Task: estimate the DFT (PBEsol) result for WGeSn (space group C2/m).
Answer: lattice constant a 9.311 Å, lattice constant b 3.407 Å, lattice constant c 6.965 Å, density 12.16 g/cm³, mean distance to the nearest neighbour 2.723 Å and β of the conventional cell 111.9 °

Q: What does DFT (PBEsol) give for trechmannite (AgAsS2)?
A: The lattice constant a is 13.74 Å and the lattice constant c is 9.019 Å.
Experimentally, AgAsS2 (R-3) has a = 13.98, c = 9.12 Å (trechmannite, single crystal).

Q: What does MEAM (force field) give for tetragonal CoNi3 (space group I4/mmm)?
A: The bulk modulus is 195 GPa.

Task: estimate the PBE+D3(BJ) result for orthorhombic MoSSe (space group Imm2).
Answer: volume 18.5 Å³/atom

Task: estimate the DFT (PBE) result for the (001) surface of SnS2 (space group Fd-3m) (10.6 Å film).
Answer: mean distance to the nearest neighbour 2.550 Å, distance between the film's outermost nuclei 8.412 Å and shortest distance between two atoms 2.491 Å

Task: estimate the r2SCAN meta-GGA result for the (010) surface of FeNiB2 (space group P21/m) (6.0 Å film).
Answer: work function 5.31 eV

Task: estimate the HSEsol result for monoclinic Na2Ag3Cl5(010) (space group C2/m) (thickness t = 3.9 Å).
Answer: electron affinity 2.52 eV

Q: What does DFT (PBEsol) give for Cu incorporated on the Ni sublattice (6-fold site) in trigonal LaNiZn (space group P31m) (1/9 substitution)?
A: The lattice constant a is 7.146 Å, the lattice constant c is 3.887 Å, the mean distance from the doped site to its 6 nearest neighbours is 2.563 Å and the change in volume per atom is 0.584 %.

Q: What does DFT (PBEsol) give for orthorhombic ZrNiGe2 (space group Pmn2_1) (remark: doubtful: it includes the strain energy of another functional's geometry)?
A: The formation energy is -0.52 eV/atom.

Q: What does r2SCAN meta-GGA give for orthorhombic Hg2ZnTe3(010) (space group Imm2) (thickness t = 6.9 Å)?
A: The ionization energy is 5.21 eV.

Q: What does DFT-LDA give for the (010) surface of MnFe3 (space group Cmmm) (3.9 Å film) (remark: doubtful)?
A: The work function is 5.17 eV.

Q: What does DFT (PBE) give for monoclinic BiSb5As6 (space group Cm)?
A: The mean distance from Sb to its 6 nearest neighbours is 3.096 Å and the mean distance from Bi to its 6 nearest neighbours is 3.143 Å.

Task: estimate the SCAN result for rhombohedral ordered Hf0.25Zr0.75N (space group R-3m).
Answer: density of states within about 0.4 eV of the Fermi level 0.293 states/eV per atom

Task: estimate the HSE06 hybrid DFT result for trigonal In2AlNP2 (space group P3m1).
Answer: calculated band gap 0.00 eV

Task: estimate the PBE+D3(BJ) result for Ga substituting for In in Li2InAlS4 (space group I-4) (1 in 4).
Answer: substitution energy -0.34 eV

Q: What does DFT-LDA give for the (11-20) surface of TaP (space group P-6m2) (8.2 Å film) (remark: doubtful: it includes the strain energy of another functional's geometry)?
A: The surface energy is 2.91 J/m2.

Q: What does r2SCAN+D3(BJ) give for a freestanding sheet of hexagonal ordered In0.5Ga0.5S (space group P6_3mc) (2 layers thick) (remark: doubtful)?
A: The electron affinity is 4.78 eV.

Task: estimate the r2SCAN meta-GGA result for monoclinic Mo6C5(110) (space group C2/m) (thickness t = 4.4 Å) (remark: doubtful: it includes the strain energy of another functional's geometry).
Answer: surface energy 2.25 J/m2

Task: estimate the PW91 result for rhombohedral InGaAsSb(11-20) (space group R3m) (thickness t = 4.4 Å).
Answer: ionization energy 5.02 eV

Task: estimate the DFT (PBE) result for Pb2TeS (space group P4/mmm).
Answer: volume 31.6 Å³/atom

Q: What does PBE+D3 give for rhombohedral InGaO3(0001) (space group R-3) (thickness t = 4.7 Å)?
A: The electron affinity is 3.65 eV.

Task: estimate the PET-OMat-S (machine-learned potential) result for L12 PtNi3.
Answer: shear modulus (Hill average) 89.00 GPa, Young's modulus (Hill average) 233.5 GPa, elastic constant C11 284.3 GPa, elastic constant C12 168.1 GPa, elastic constant C44 118.5 GPa and Poisson's ratio (Hill average) 0.312

Q: What does AM05 give for Ga incorporated on the Pb sublattice in tetragonal PbSiGe2 (space group P-4m2) (doped with 25% gallium)?
A: The density of states within about 0.4 eV of the Fermi level is 0.206 states/eV per atom.

Q: What does WC give for a neutral N vacancy in delta-WN (space group P-6m2) (36-atom cell, W-rich) (remark: doubtful: it includes the strain energy of another functional's geometry)?
A: The formation energy is -0.42 eV.

Q: What does PBE+D3(BJ) give for neutral H in an interstitial position in tetragonal BaSrBiCl (space group P4/mmm) (32-atom simulation cell, with respect to the elemental phases) (remark: doubtful: it includes the strain energy of another functional's geometry)?
A: The formation energy is -0.34 eV.

Q: What does SCAN give for Ca incorporated on the Y sublattice in monoclinic yttrium digermanate (space group C2/m) (1/6 substitution)?
A: The net spin moment of the cell is 1 μB and the largest spin moment on one atom is 0.234 μB.

Q: What does MS2 give for trigonal LaAl2Ge2 (space group P-3m1) (remark: doubtful: it includes the strain energy of another functional's geometry)?
A: The formation energy is -0.51 eV/atom.

Task: estimate the PET-OMAD-S (machine-learned potential) result for vacancy-ordered double perovskite cesium chlorostannate(111) (thickness t = 17.9 Å).
Answer: surface energy 0.05 J/m2

Task: estimate the PBE+D4 result for zinc-blende InSb (space group F-43m).
Answer: volume 35.0 Å³/atom
In the lab, it shows a volume of 33.98 Å³/atom (diffraction).

Task: estimate the DFT (PBEsol) result for a (001)-oriented film of copper (approximately 14 Å thick, with Pd on the outermost Cu sites).
Answer: density of states within about 0.2 eV of the Fermi level 0.463 states/eV per atom

Task: estimate the r2SCAN meta-GGA result for B1 muriate of potash.
Answer: static dielectric constant 4.7
Experimentally, it has a static permittivity of 4.68 (NaCl structure).

Task: estimate the DFT (PBE) result for a neutral Ti vacancy in Mg2TiSiO6 (space group R3) (40-atom cell).
Answer: net spin moment of the cell 4 μB and largest spin moment on one atom 0.498 μB